Simulation summary

At the PET-OMat-S+D3(BJ) (machine-learned potential) level, Y3InN4 (R-3m, no. 166) (-1.2% isotropic strain within the (0001) plane) shows a volume of 14 Å³/atom. At the RPBE level, K2Zn3P2Br2 (Ima2, no. 46) (+4.5% shear deformation between [001] and [100]) shows an electron effective mass of 0.29 m_e. At the PBE+D3(BJ) level, TiMo3Se4Te4 (P3m1) (+2% biaxial strain in the (0001) plane) shows a volume of 23 Å³/atom. According to PBEsol, V2HfCN2 (P3m1, no. 156) has a density of states within about 0.2 eV of the Fermi level of 0.625 states/eV per atom. According to LDA, bismuth monotelluride (Fm-3m, no. 225) (+1% isotropic strain within the (110) plane) has a lowest optical phonon at the zone centre (negative if imaginary) of 101.0 cm⁻¹. According to PBE, Zr2NCl (P-6m2, no. 187) (-1.2% isotropic strain within the (0001) plane) has a volume of 15 Å³/atom. At the LDA level, Cd3S2Te (P3m1, no. 156) shows a bulk modulus of 65 GPa. According to PBEsol, FeNi (Pm-3m) has a density of states within about 0.2 eV of the Fermi level of 1.622 states/eV per atom, a mean Fermi velocity of 2.407 10⁵ m/s, a spin polarisation near the Fermi level of -80.94 % and a largest spin moment on one atom of 2.809 μB. In experiments on Fe0.5Ni0.5 (alloy, Fm-3m), the ordered moment is 2.6 μB (for Fe, neutron diffraction and magnetometry). According to PBEsol, RhPd (P4/mmm, no. 123) has a lowest optical phonon at the zone centre (negative if imaginary) of 178.8 cm⁻¹. At the LDA level, a two-dimensional structure of PbZnSe2 (+4.5% equibiaxial in-plane strain) shows a computed smallest direct gap of 0.510 eV. At the PBE level, nickel monosilicide (Pnma, no. 62) (fixed NiGe cell) shows a density of states within about 0.2 eV of the Fermi level of 0.341 states/eV per atom. At the PET-OMat-S (machine-learned potential) level, NiCu7 (C2/m, no. 12) shows a formation energy of 0.0 eV/atom. According to PBE, TiNiSi (F-43m, no. 216) ([111] axis strained uniaxially by +1.6%) has a computed smallest direct gap of 1.190 eV. At the rSCAN level, Ta3TiB4 (Pm-3m, no. 221) (fixed Ta3TiC4 cell) shows a density of states within about 0.2 eV of the Fermi level of 0.192 states/eV per atom. At the PET-OMat-S (machine-learned potential) level, ordered Hf0.8Ti0.2C (Immm, no. 71) shows a volume of 12 Å³/atom. At the PBEsol level, HfZrSi2O8 (I-4m2, no. 119) shows a lattice constant a of 6.584 Å, a lattice constant c of 5.962 Å, a density of 5.832 g/cm³ and a mean distance to the nearest neighbour of 1.709 Å. According to PBEsol, Zr2PbO3 (P-6m2, no. 187) has a density of states within about 0.2 eV of the Fermi level of 0.549 states/eV per atom. At the PBE level, δ-vanadium nitride shows a volume of 9 Å³/atom. Experiment gives it a volume of 8.77 Å³/atom (diffraction). According to MS2, silver sulfide bromide (Fmm2, no. 42) has a computed smallest direct gap of 1.281 eV. At the PBE level, ordered Ge0.5Si0.5O2 (C2, no. 5) (+2.4% uniaxial deformation along [100], cell otherwise fixed) shows a mean distance to the nearest neighbour of 1.684 Å, a shortest distance from O to its first shell of neighbours of 1.625 Å and a longest distance from O to its first shell of neighbours of 1.771 Å. According to PBE, trigonal Se (P3221) has a computed band gap of 0.9 eV. Experiment gives it a band gap of 1.8 eV (298 K). At the PBE+D3(BJ) level, In4GaP2Sb3 (R3m, no. 160) ([0001] axis strained uniaxially by +1.6%) shows an energy relative to the unstrained cell of 1.942 meV/atom and a uniaxial stress, positive in tension of 1.305 GPa. According to PBEsol, Pd3Au3Sn2 (P-6m2, no. 187) (fixed Ni3Au3Sn2 cell) has a mean distance to the nearest neighbour of 2.706 Å and a mean distance from the Pd site to its 12 nearest neighbours of 2.817 Å. At the MEAM (force field) level, MnNi4 (R-3m, no. 166) (remark: without LO-TO splitting) shows a highest zone-center phonon of 296 cm-1.